DFT results

We ran HSE06 on monoclinic NaSrBO₃ (space group P2₁/c) and found that its calculated band gap is 5.68 eV. We ran HSE06 on orthorhombic (H₃O)Cl·5H₂O (space group Pbcm) and found that its calculated band gap is 6.78 eV. We ran GW (G0W0@r2SCAN) on monoclinic MgCrO₄ (space group C2/m) and found that its calculated band gap is 4.87 eV. We ran r2SCAN on CaIrF5 (space group C2/c) and found that its calculated band gap is 1.52 eV. We ran HSE06 on monoclinic Ba₃SrY₈Cu₄O₂₀ (space group Pm) and found that its calculated band gap is 3.59 eV. We ran HSE06 on trigonal K₃CaNp₂O₉ (space group P3̄m1) and found that its calculated band gap is 2.34 eV. When hexagonal Eu₄Mg₃H₁₄ (space group P6̄2m) is calculated with r2SCAN, the calculated band gap is 0.67 eV. We ran HSE06 on tetragonal AgHg₂AlS₄ (space group I4̄2m) and found that its calculated band gap is 1.57 eV. When monoclinic Sr₃CaTa₂O₉ (space group P2₁/c) is calculated with HSE06, the calculated band gap is 5.38 eV. We ran HSE06 on rhombohedral BaCr₆S₈ (space group R3̄) and found that its calculated band gap is 0.71 eV. When triclinic Na₄MnSbO₆ (space group P1) is calculated with HSE06, the calculated band gap is 2.85 eV. When trigonal K₃NaCu₂H₆ (space group P3̄m1) is calculated with HSE06, the calculated band gap is 2.62 eV. When orthorhombic Ga₂S₃ (space group Cmc2₁) is calculated with HSE06, the calculated band gap is 2.66 eV. Measurements on Ga2S3 (monoclinic, Cc) find a band gap of 3.05 eV (single crystal, 300 K, thermoreflectance). When Pt2InBi (space group P-6m2) is calculated with HSE06, the calculated band gap is 0.00 eV. When Pr2Ta2O7Cl2 (space group C2/m) is calculated with HSE06 (remark: 4f levels left out), the calculated band gap is 4.66 eV. When triclinic RbAg₂TiF₈ (space group P1̄) is calculated with HSE06, the calculated band gap is 1.11 eV. When monoclinic TlUBr₅ (space group C2/c) is calculated with HSE06, the calculated band gap is 3.13 eV. When trigonal Ba₆N₃HCl₂ (space group P3̄m1) is calculated with HSE06, the calculated band gap is 1.92 eV. When monoclinic C₄H₁₆I₄N₂O₂Sn (space group P2₁/c) is calculated with HSE06, the calculated band gap is 1.56 eV. When monoclinic Sc₂PuCl₆ (space group C2/m) is calculated with HSE06, the calculated band gap is 0.63 eV. When ZnIn2GeO6 (space group R3) is calculated with HSE06, the calculated band gap is 3.23 eV. When monoclinic SnGeO₃ (space group C2/c) is calculated with HSE06, the calculated band gap is 2.34 eV. When monoclinic C₃H₅ClN₂O (space group P2₁/c) is calculated with HSE06, the calculated band gap is 5.67 eV. When tetragonal Co₂Rh₄GaAl (space group P4/mmm) is calculated with HSE06, the calculated band gap is 0.00 eV.